DFT results

Within GGA-PBE, diamond (C) (biaxially strained by +1% in the (001) plane) is found to have a density of 3.436 g/cm³, a mean distance to the nearest neighbour of 1.556 Å, a shortest distance from C to its first shell of neighbours of 1.556 Å, a longest distance from C to its first shell of neighbours of 1.556 Å and a strain normal to the (001) plane of -0.238 %. As measured, unstrained C (diamond, Fd-3m) has a density of 3.51 g/cm³ (298 K, type I).
Li2HfMoO6 (space group R-3) was studied in mBJ, where its mean electron effective mass equals 0.92 electron masses.
Within rVV10, Tl8WSSe6 (space group P3m1) is found to have a formation energy of 0.11 eV per atom.
Within HSE, an ultrathin sheet of NaBiCl4 is found to have an ionization potential of 8.19 eV.
Within r²SCAN+rVV10, VNb2CN2 (space group P3m1) (cell parameters taken from TiNb2CN2) is found to have a density of states within about 0.2 eV of the Fermi level of 0.569 states/eV per atom.
Within GGA-PBEsol, Au4InP (space group F-43m) is found to have a density of 13.45 g/cm³, a mean distance to the nearest neighbour of 2.887 Å, a lattice constant a of 7.726 Å and a mean distance from the P site to its 16 nearest neighbours of 3.238 Å.
SrSnTi2O6 (space group P4/mmm) (4 GPa) was studied in GGA-PBE, where its volume equals 12.1 Å³ per atom.
Within GGA-PBE, vacancy-ordered double perovskite K2TiCl6 (space group Fm-3m) is found to have a volume of 27.9 Å³ per atom. Measurements on it find a volume of 26.08 Å³/atom (diffraction).
Within DFT-LDA, CoFe (space group Cmmm) (+1.5% uniaxial strain along [001]) is found to have a volume of 10.7 Å³ per atom. Experiment gives unstrained CoFe (Pm-3m) a volume of 11.66 Å³/atom (diffraction).
An ultrathin sheet of ordered Hf0.5Zr0.5S2 (+1.5% in-plane biaxial strain) was studied in PBE0@PBE, where its computed smallest direct gap equals 3.112 eV.
ordered SnGe0.5Si1.5N4 (space group Pm) (+2.4% axial strain in the [001] direction) was studied in SevenNet-0 (machine-learned potential), where its energy relative to the unstrained cell equals 3.366 meV/atom and its uniaxial stress, positive in tension equals 3.677 GPa.
HfS2O6 (space group Pa-3) was studied in MACE-MPA-0 (machine-learned potential), where its volume equals 16.6 Å³ per atom.
Within PET-OMat-S (machine-learned potential), CrCuInAl (space group P4mm) (remark: not the ground state; without LO-TO splitting) is found to have a highest zone-center phonon frequency of 288 cm⁻¹.
Within MACE-MPA-0+D3(BJ) (machine-learned potential), HfZrTi2O8 (space group I-4) is found to have a volume of 10.8 Å³ per atom.
TaVC2 (space group P4/mmm) was studied in GGA-PBE, where its density equals 10.35 g/cm³, its mean distance to the nearest neighbour equals 2.166 Å, its lattice constant a equals 3.078 Å, its lattice constant c equals 4.332 Å and its mean distance from the V site to its 6 nearest neighbours equals 2.173 Å.
Ta2W3Ge5Si5 (space group Cm) (-3.6% axial strain in the [010] direction) was studied in r²SCAN, where its density of states within about 0.4 eV of the Fermi level equals 0.240 states/eV per atom.
Al2NP (space group R3m) was studied in PET-OMat-S+D3(BJ) (machine-learned potential), where its formation energy equals -0.72 eV per atom.
Cu2MgHfO4 (space group P-3m1) was studied in vdW-DF (remark: doubtful: it includes the strain energy of another functional's geometry), where its formation energy equals -2.00 eV per atom.
Mn2Au3Ni3 (space group P-4m2) (on the lattice of Mn2Pd3Ni3) was studied in GGA-PBEsol, where its largest spin moment on one atom equals 3.744 μB.
Within GGA-PBE, BiVTe4 (space group P2/m) (biaxially strained by -2.4% in the (001) plane) is found to have a net magnetic moment of 0.15 μB per atom.
Y2GaVO7 (space group Cm) was studied in DFT-LDA (remark: doubtful), where its mean electron effective mass equals 3.80 electron masses.
Within GGA-PBEsol, Cd4Hg2SeSTe4 (space group C2) is found to have a formation energy of -0.31 eV per atom.
ordered Cd0.5Hg0.5Te (space group P3m1) (biaxially strained by +2% in the (0001) plane) was studied in DFT-LDA (remark: without LO-TO splitting), where its highest zone-center phonon frequency equals 147 cm⁻¹.
Within r²SCAN+D3(BJ), B2NP (space group P-6m2) (1 GPa) is found to have a lattice constant a of 2.900 Å, a lattice constant c of 6.997 Å, a density of 2.170 g/cm³, a mean distance to the nearest neighbour of 1.674 Å, a shortest distance from B to its first shell of neighbours of 1.674 Å and a longest distance from B to its first shell of neighbours of 1.674 Å.
Within PET-OMAD-S (machine-learned potential), Sc6YN7 (space group R-3m) is found to have a lowest optical phonon at the zone centre (negative if imaginary) of 92.34 cm⁻¹.
AgRuOS (space group R3m) was studied in MACE-MPA-0 (machine-learned potential), where its lowest optical phonon at the zone centre (negative if imaginary) equals -74.40 cm⁻¹.
Within PBEsol+D3(BJ), ordered ZnSn0.5Ge0.5O3 (space group R3) (+1.5% axial strain in the [0001] direction) is found to have a mean electron effective mass of 0.20 electron masses.
LiFe6Ge4 (space group R-3m) was studied in GGA-PBE, where its formation energy equals -0.18 eV per atom.
Within GGA-PBEsol, SnWO5 (space group Cc) (4 GPa) (remark: doubtful) is found to have a hole mass (harmonic mean over directions) of 5.605 m_e.
Within r²SCAN, NaLuNi6O8 (space group P1) is found to have a net magnetic moment of 0.26 μB per atom.
NiTa5Sb9 (space group P4/n) was studied in GGA-PBE, where its computed gap between filled and empty bands at the mesh's k-points, which can be wider than the band gap (0 if under 0.1 eV) equals 0.00 eV.
AgCuAuSn (space group F-43m) was studied in MACE-MPA-0 (machine-learned potential), where its volume equals 18.0 Å³ per atom.